With HISS, we obtain for TiGe₃O₈ [P2/m, No. 10] a calculated widest gap near the Fermi level of 3.986 eV and a calculated gap between filled and empty levels of 3.986 eV.

With HSEsol, we obtain for W substituting for Y in beta-Y2Si2O7 [C2/m] (1 in 6) a calculated widest gap near the Fermi level of 3.535 eV, a calculated gap between filled and empty levels of 2.760 eV, a net spin moment of the cell of 3 μB and a largest spin moment on one atom of 1.722 μB.

With RS-DDH, we obtain for Ga substituting for Al (next to 1 As and 3 Sb) in InAl3AsSb3 [Amm2] (1 in 12) a calculated widest gap near the Fermi level of 0.833 eV and a calculated gap between filled and empty levels of 0.833 eV.

Calculations on a neutral S interstitial in Pb₆SSe₄Te [P1, No. 1] (36 atoms per supercell) with CAM-B3LYP (remark: doubtful) yield a calculated widest gap near the Fermi level of 3.260 eV and a calculated gap between filled and empty levels of 3.260 eV.

Calculations on a neutral In-on-Ga antisite (site 2 of 4) in In₄Ga₄SeTe₇ [Pm, No. 6] (32 atoms per supercell) with r²SCAN+rVV10 yield a calculated widest gap near the Fermi level of 0.602 eV and a calculated gap between filled and empty levels of 0.602 eV.

With N12, we obtain for As substituting for Te in MgCdZn2Te4 [I-42m] (1 in 16) a calculated widest gap near the Fermi level of 1.214 eV and a calculated gap between filled and empty levels of 0.000 eV.

Calculations on Ta replacing Zn in ZnGeO₃ ilmenite (with 25% tantalum) with LDA yield a calculated widest gap near the Fermi level of 0.961 eV and a calculated gap between filled and empty levels of 0.000 eV.

With SOGGA11, we obtain for Hf replacing Ta in GaTaO₄ [I4₁md, No. 109] (sublattice concentration 1/8) a calculated widest gap near the Fermi level of 2.863 eV and a calculated gap between filled and empty levels of 0.000 eV. As measured, undoped GaTaO4 (P2/c) has a band gap of 4.61 eV (powder, diffuse reflectance).